## cubic Ni3Hf3Sb4 (space group #220), compare: mixture
PBEsol results
volume calculated with the PBEsol functional: 18.11 A^3/atom
energy of formation ΔEf (GGA-PBEsol): -0.626 eV atom⁻¹

## tetragonal MgLa2Sb4 (space group #115), compare: elements
PBEsol results
volume calculated with the PBEsol functional: 29.65 A^3/atom
energy of formation ΔEf (GGA-PBEsol): -0.837 eV atom⁻¹

## rhombohedral KAsF6, compare: mixture
PBEsol results
volume calculated with the PBEsol functional: 14.56 A^3/atom
energy of formation ΔEf (GGA-PBEsol): -2.459 eV atom⁻¹
experiment: volume 14.17 Å³/atom (291 K, diffraction)

## rhombohedral WCa2SrO6 (space group #146), compare: mixture
PBEsol results
volume calculated with the PBEsol functional: 13.40 A^3/atom
energy of formation ΔEf (GGA-PBEsol): -2.866 eV atom⁻¹

## cubic BiAgLi2 (space group #216), compare: mixture
PBEsol results
volume calculated with the PBEsol functional: 19.02 A^3/atom
energy of formation ΔEf (GGA-PBEsol): -0.378 eV atom⁻¹
experiment: volume 19.10 Å³/atom (diffraction)

## B2 CuSc (space group #221), compare: mixture
PBEsol results
volume calculated with the PBEsol functional: 16.52 A^3/atom
energy of formation ΔEf (GGA-PBEsol): -0.271 eV atom⁻¹
experiment: volume 17.26 Å³/atom (diffraction)

## rhombohedral Mn3Na2Cl8 (space group #166), compare: mixture
PBEsol results
volume calculated with the PBEsol functional: 23.33 A^3/atom
energy of formation ΔEf (GGA-PBEsol): -1.289 eV atom⁻¹
maximum atomic moment m_max at the PBEsol level: 4.32 μB
experiment: volume 24.19 Å³/atom (diffraction)

## tetragonal Al5Rb2Cs2F19 (space group #123), compare: mixture
PBEsol results
volume calculated with the PBEsol functional: 14.28 A^3/atom
energy of formation ΔEf (GGA-PBEsol): -3.355 eV atom⁻¹